First-principles data

With r²SCAN, we obtain for Ba2FeNbO6 in P4/mmm (P4/mmm order with 33% unlike pairs) (remark: not the ground state) an atomic volume of 13.4 Å³/atom.
Calculations on IrNi7Ge2Si6 in Pm (+2% biaxial strain in the (001) plane) with MACE-MPA-0 (machine-learned potential) yield an atomic volume of 13.0 Å³/atom.
With PBEsol+D4, we obtain for InGa2As3 in P3m1 (-0.8% biaxial strain in the (10-10) plane) a calculated E_gap of 0.00 eV.
Calculations on olivine LiMnPO4 with GGA-PBE (remark: not the ground state) yield a maximum site-projected spin moment of 5.059 Bohr magnetons. Measurements on it find an ordered moment of 4.29 μB (olivine, for Mn).
Calculations on ordered Mg0.25Zn0.75O in Cc with LDA (remark: doubtful: it includes the strain energy of another functional's geometry) yield a ΔE relative to the Cm ordered structure (42% unlike pairs) of -0.287 meV atom⁻¹.
With GGA-PBE, we obtain for B2 TiZn in Pm-3m (remark: without LO-TO splitting) a highest phonon wavenumber at q = 0 (without LO–TO splitting) of 222 cm^-1.
With GGA-PBE, we obtain for SnGeO4 in Cmmm (+0.75% uniaxial strain along [010]) an a of 6.535 Å, a lattice parameter b of 6.695 Å, a unit-cell parameter c of 3.080 Å, a volumetric mass density of 6.294 g/cm^3, a mean nearest-neighbour distance of 1.954 Å and a shortest O–neighbor distance in the first coordination shell of 1.913 Å.
With PBE+D3(BJ), we obtain for ordered W0.75Mo0.25Se1.5Te0.5 in Pmm2 a calculated E_gap of 0.74 eV.
With PET-OMAD-S (machine-learned potential), we obtain for Al3PAsSb in P3m1 (+1.5% shear strain between [0001] and [11-20]) a lowest Γ-point phonon frequency excluding acoustic modes (imaginary reported as negative) of 52.02 cm^-1.
Calculations on MnVO2S2 in Pm (at 12 GPa) with r²SCAN yield a net magnetization of 0.63 μ_B/atom.
Calculations on WMo2N3 in P-3m1 with r²SCAN yield an atomic volume of 10.0 Å³/atom.
Calculations on ZrTiO4 in Pmn21 (+4.5% shear strain between [100] and [010]) with PET-OMat-S (machine-learned potential) yield an energy difference ΔE with respect to the unstrained lattice of 2.170 meV atom⁻¹ and a shearing stress of 0.817 GPa.
With GGA-PBE, we obtain for cubic CdTe in F-43m (+1% biaxial strain in the (111) plane) an atomic volume of 36.7 Å³/atom. In the lab, unstrained CdTe (F-43m) shows a volume of 34.01 Å³/atom (diffraction).
Calculations on InGaAlP3 in P3m1 with GLLB-SC yield a conduction-band effective mass of 0.14 mₑ.
Calculations on cubic perovskite SrTiO3 (+4.5% biaxial strain in the (001) plane) with r2SCAN+rVV10 yield a lowest Γ-point phonon frequency excluding acoustic modes (imaginary reported as negative) of -265.1 cm^-1.
Calculations on ordered Hg0.5Zn0.5S in P6_3mc (+0.8% uniaxial strain along [11-20]) with r²SCAN yield an atomic volume of 22.7 Å³/atom.
Calculations on Al6P3As2Sb in C2 with GGA-PBEsol yield a shortest P–neighbor distance in the first coordination shell of 2.387 Å and a distance from P to its farthest first-shell neighbor of 2.415 Å.
Calculations on Li6NBr3 in I4/m (started as I4/m) with LDA yield an E_f of -1.32 eV atom⁻¹.
With PET-OMat-S (machine-learned potential), we obtain for YZr2Ni3Al3 in Ima2 an atomic volume of 16.7 Å³/atom.
With GW (G0W0@PBEsol), we obtain for ordered ZnSe0.5Te0.5 in P3m1 (+3% uniaxial strain along [0001]) a calculated E_gap of 0.99 eV. In the lab, unstrained ZnSe0.5Te0.5 (alloy, F-43m) shows a band gap of 2.3 eV.
Calculations on ordered MoS0.5Se1.5 in P3m1 with GFN1-xTB (tight binding) (remark: doubtful: it relaxed to a cell whose proportions differ from the given one's by over 8%) yield a calculated direct band gap of 0.922 eV.
Calculations on 24R-SiC (+1% biaxial strain in the (0001) plane) with PET-OMat-S (machine-learned potential) yield an energy difference ΔE with respect to the unstrained lattice of 3.620 meV atom⁻¹ and an average in-plane stress (tensile positive) of 5.421 GPa.
Calculations on Mo7CrN8 in P3m1 with GGA-PBEsol yield an a of 5.653 Å, a unit-cell parameter c of 5.568 Å, a volumetric mass density of 9.006 g/cm^3, a mean nearest-neighbour distance of 2.100 Å, a shortest Cr–neighbor distance in the first coordination shell of 2.037 Å and a distance from Cr to its farthest first-shell neighbor of 2.176 Å.
Calculations on MgZn2S2Se in P3m1 (at 4 GPa) with GW (G0W0@PBE) yield a calculated direct band gap of 2.860 eV.
Calculations on Pt2NiCu3 in Cm (-3% biaxial strain in the (001) plane, other dimensions held) with EAM (force field) yield an energy difference ΔE with respect to the unstrained lattice of 30.23 meV atom⁻¹ and an average in-plane stress (tensile positive) of -14.70 GPa.
Calculations on ordered PdGe0.25Si0.75 in Cmc2_1 with PET-OMat-S (machine-learned potential) yield a B_0 of 135 GPa.
Calculations on Y2SiGeO7 in Cm (-3% uniaxial strain along [010], other dimensions held) with MACE-MPA-0 (machine-learned potential) yield an energy difference ΔE with respect to the unstrained lattice of 6.683 meV atom⁻¹ and a uniaxial stress (tension positive) of -5.144 GPa.
With GGA-PBE, we obtain for cubic perovskite KMgF3 in Pm-3m (+3.6% biaxial strain in the (001) plane) an energy difference ΔE with respect to the unstrained lattice of 11.97 meV atom⁻¹ and an average in-plane stress (tensile positive) of 4.142 GPa.
Calculations on ZrTaCSi in R3m (at 9 GPa) with LAK yield an average DOS within approximately ±0.2 eV of the Fermi level of 0.561 states/eV per atom and a Fermi velocity averaged over the Fermi surface of 4.699 10⁵ m/s.
With GGA-PBE, we obtain for WMoGe2Si2 in Amm2 (+1% biaxial strain in the (001) plane) an atomic volume of 14.7 Å³/atom.
Calculations on WTiCAl in R3m with GGA-PBE yield an average DOS within approximately ±0.2 eV of the Fermi level of 0.606 states/eV per atom and a Fermi velocity averaged over the Fermi surface of 3.275 10⁵ m/s.
Calculations on Zn3SO2 in Cmc2_1 (+0.5% biaxial strain in the (001) plane) with PET-OMat-S (machine-learned potential) yield an energy difference ΔE with respect to the unstrained lattice of 0.443 meV atom⁻¹ and an average in-plane stress (tensile positive) of 0.934 GPa.